Computed values

[PET-OMat-S (machine-learned potential)] B1 Ga1 P3 Sb1 (P3m1, no. 156) (remark: without LO-TO splitting): highest Γ-point phonon frequency = 632 cm^-1
[DFT-PBEsol] InSb-I: modulus of rigidity (Hill average) = 19.81 GPa, modulus of elasticity (Hill average) = 51.44 GPa, elastic stiffness constant C11 = 60.28 GPa, elastic stiffness constant C12 = 33.74 GPa, elastic stiffness constant C44 = 25.91 GPa, max. Γ phonon freq. (computed cell) = 171.2 cm^-1; vs lab value: shear modulus = 23 GPa (isotropic average), Young's modulus = 61.9 GPa (zincblende, isotropic polycrystal average), C11 = 67.2 GPa (ZnS type, single crystal, adiabatic), C12 = 36.5 GPa (cubic), C44 = 30.2 GPa (cubic ZnS structure)
[PBE+SOC] Al1 Zr3 (Pm-3m, no. 221), under 6 GPa: computed energy gap = 0.00 eV; vs lab value: Al1 Zr3 (Pm-3m) at ambient pressure: band gap = 0 eV (a metal, no gap)
[PBE+D3(BJ)] body-centered cubic K, (110)-plane biaxial strain: -0.8%: computed energy gap = 0.00 eV; vs lab value: unstrained K (Im-3m): band gap = 0 eV (a metal, no gap)